| formula | symmetry | case | functional | result | experiment |
|---|---|---|---|---|---|
| ordered Hf0.5Zr0.5I2Cl | No. 5 | +2% biaxial strain in the (001) plane | r2SCAN+D3(BJ) | lattice constant a 7.430 Å; lattice constant b 12.64 Å; lattice constant c 6.270 Å; density 4.782 g/cm³; mean distance to the nearest neighbour 2.707 Å; shortest distance from Hf to its first shell of neighbours 2.509 Å | - |
| CrAu8 | No. 139 | - | DFT-PBEsol | lattice constant a 8.619 Å; lattice constant c 4.057 Å; density 17.93 g/cm³; mean distance to the nearest neighbour 2.834 Å | - |
| YCu4Al2 | I4/mmm | -2.4% biaxial strain in the (001) plane | DFT-r2SCAN | lattice constant a 6.201 Å; lattice constant c 5.164 Å; density 6.640 g/cm³; mean distance to the nearest neighbour 2.478 Å; shortest distance from Cu to its first shell of neighbours 2.368 Å; longest distance from Cu to its first shell of neighbours 3.077 Å | - |
| MnFeGe | No. 194 | at 3 GPa | DFT-PBEsol | lattice constant a 4.027 Å; lattice constant c 4.924 Å; density 8.809 g/cm³; mean distance to the nearest neighbour 2.371 Å; shortest distance from Fe to its first shell of neighbours 2.325 Å; longest distance from Fe to its first shell of neighbours 2.631 Å | MnFeGe (NiAs type, P63/mmc) at ambient pressure: a = 4.1 Å |
| Sr2Pt3AuGa4 | No. 115 | -1% biaxial strain in the (001) plane | DFT-r2SCAN | lattice constant a 4.434 Å; lattice constant c 10.23 Å; density 10.20 g/cm³; mean distance to the nearest neighbour 2.711 Å; shortest distance from Pt to its first shell of neighbours 2.522 Å; longest distance from Pt to its first shell of neighbours 2.572 Å | - |
| BaAg2GeS3Se | No. 4 | -3% biaxial strain in the (100) plane | DFT-HSE06 | lattice constant a 7.477 Å; lattice constant b 6.603 Å; lattice constant c 7.936 Å; density 5.093 g/cm³; mean distance to the nearest neighbour 2.408 Å; shortest distance from Se to its first shell of neighbours 2.350 Å | - |
| RhAsS | No. 31 | - | DFT-r2SCAN | lattice constant a 3.661 Å; lattice constant b 4.741 Å; lattice constant c 5.815 Å; density 6.906 g/cm³; mean distance to the nearest neighbour 2.338 Å | RhAsS (pyrite type, Pa-3): density = 7.22 g/cm³ (298 K, X-ray density) |
| Sn3Zn2Te5 | R-3m | at 4 GPa | DFT-r2SCAN | lattice constant a 4.203 Å; lattice constant c 52.10 Å; density 7.028 g/cm³; mean distance to the nearest neighbour 2.966 Å; shortest distance from Te to its first shell of neighbours 2.865 Å; longest distance from Te to its first shell of neighbours 3.072 Å | - |
| Ca2ZnNSb | No. 11 | - | DFT-HSE06 | lattice constant a 6.953 Å; lattice constant b 4.025 Å; lattice constant c 8.289 Å; density 4.233 g/cm³; mean distance to the nearest neighbour 2.250 Å; β of the conventional cell 108.0 ° | - |
| NiAg2CuIn2 | No. 156 | -4.5% biaxial strain in the (0001) plane | DFT-r2SCAN | lattice constant a 4.307 Å; lattice constant c 5.979 Å; density 9.814 g/cm³; mean distance to the nearest neighbour 2.650 Å; shortest distance from Ag to its first shell of neighbours 2.697 Å; longest distance from Ag to its first shell of neighbours 3.347 Å | - |
| NiCuAl2 | No. 44 | +3% biaxial strain in the (001) plane | DFT-r2SCAN | lattice constant a 2.828 Å; lattice constant b 8.038 Å; lattice constant c 4.610 Å; density 5.584 g/cm³; mean distance to the nearest neighbour 2.524 Å; shortest distance from Al to its first shell of neighbours 2.519 Å | - |
| V2MoO8 | Cmm2 | +0.75% uniaxial strain along [100] | DFT-r2SCAN | lattice constant a 3.682 Å; lattice constant b 19.17 Å; lattice constant c 4.057 Å; density 3.779 g/cm³; mean distance to the nearest neighbour 1.732 Å; shortest distance from Mo to its first shell of neighbours 1.703 Å | V2MoO8 (Cmm2): a = 3.62, b = 19.4, c = 4.13 Å (diffraction, on the paper's own axes) |